First-principles data

r2SCAN+U predicts that Sr2Y2Cu2O7 (Ima2) has a mean atomic volume of 13.6 Å^3/atom.

r2SCAN predicts that DyCo₄B₄ (P4₂/nmc) has a mean atomic volume of 9.6 Å^3/atom.

r2SCAN gives Ca₂Ni₅Zn₁₂ (R3̄m) a mean atomic volume of 14.6 Å^3/atom.

r2SCAN+rVV10 gives C₁₄H₁₄FNO₂ (P1̄) a mean atomic volume of 8.7 Å^3/atom.

r2SCAN predicts that Sr2CuWO6 (I4/mmm) has a mean atomic volume of 12.4 Å^3/atom. When Sr2CuWO6 (I4/m) is measured, the volume is 12.32 Å³/atom (diffraction).

r2SCAN gives Mn₃Am₂Sb₄S₁₂ (C2/m) a mean atomic volume of 22.0 Å^3/atom.

r2SCAN gives Sc₃MgAg (Cmcm) a mean atomic volume of 22.1 Å^3/atom.

r2SCAN predicts that BaCa₄Zn₂ (Cmmm) has a mean atomic volume of 35.8 Å^3/atom.

r2SCAN gives Ba2Pt6InGa (R-3m) a mean atomic volume of 23.1 Å^3/atom.

r2SCAN gives LaY₂Al (P4/mmm) a mean atomic volume of 29.4 Å^3/atom.

r2SCAN gives Ta₆Rh₅Ir (Immm) a mean atomic volume of 15.7 Å^3/atom.

r2SCAN gives KPtGe₂ (Cmcm) a mean atomic volume of 23.4 Å^3/atom.

r2SCAN gives BaRu₄Ge₄ (I4/m) a mean atomic volume of 18.4 Å^3/atom.

r2SCAN gives PdGaGe (F-43m) a mean atomic volume of 17.6 Å^3/atom.

r2SCAN+rVV10 gives C₄H₆LiN₃O₆ (P1̄) a mean atomic volume of 8.8 Å^3/atom. In the lab, it shows a volume of 9.40 Å³/atom (293 K, diffraction).

r2SCAN+rVV10 gives C₁₁H₁₆N₂O₆Zn (P1) a mean atomic volume of 8.6 Å^3/atom. Measurements on it find a volume of 9.00 Å³/atom (296 K, diffraction).

r2SCAN+rVV10 gives C₁₂H₁₀Hg (P2₁/c) a mean atomic volume of 9.9 Å^3/atom. In experiments on it, the volume is 10.42 Å³/atom (120 K, diffraction).

r2SCAN gives La₁₂Ni₆Zn (Im3̄) a mean atomic volume of 27.6 Å^3/atom.

r2SCAN predicts that Zr₃RhZn₂ (P4/mmm) has a mean atomic volume of 18.1 Å^3/atom.

r2SCAN gives YIn2 (Cmmm) a mean atomic volume of 25.4 Å^3/atom.

r2SCAN gives MnTi₄N₅ (I4/mmm) a mean atomic volume of 9.5 Å^3/atom.

r2SCAN gives ScCu₄P₂ (P4₂/mnm) a mean atomic volume of 13.2 Å^3/atom.

r2SCAN gives SiO₂ (Ama2) a mean atomic volume of 15.1 Å^3/atom. Measurements on SiO2 (P3221) find a volume of 12.57 Å³/atom (diffraction).

r2SCAN gives Sc₆Ir₅Au (Cmmm) a mean atomic volume of 17.0 Å^3/atom.

r2SCAN predicts that Mg₂Pd₅P₂ (P4/mmm) has a mean atomic volume of 15.3 Å^3/atom.

r2SCAN predicts that InGa₈Al₂ (C2/m) has a mean atomic volume of 19.7 Å^3/atom.

r2SCAN+U predicts that Rb₂V₃MoF₁₂ (R3̄m) has a mean atomic volume of 16.3 Å^3/atom.

r2SCAN predicts that Mn₂Au₃ (C2/m) has a mean atomic volume of 16.5 Å^3/atom.

r2SCAN predicts that Hf₃Pt₂Al₄ (C2/m) has a mean atomic volume of 17.2 Å^3/atom.

r2SCAN+rVV10 predicts that GeTe (R3̄m) has a mean atomic volume of 28.5 Å^3/atom. Measurements on GeTe (Fm-3m) find a volume of 27.16 Å³/atom (diffraction).

r2SCAN+rVV10 predicts that Fr₂LiLuI₆ (Fm3̄m) has a mean atomic volume of 41.3 Å^3/atom.

r2SCAN+rVV10 gives TlRhUSe3 (Cmcm) a mean atomic volume of 24.6 Å^3/atom.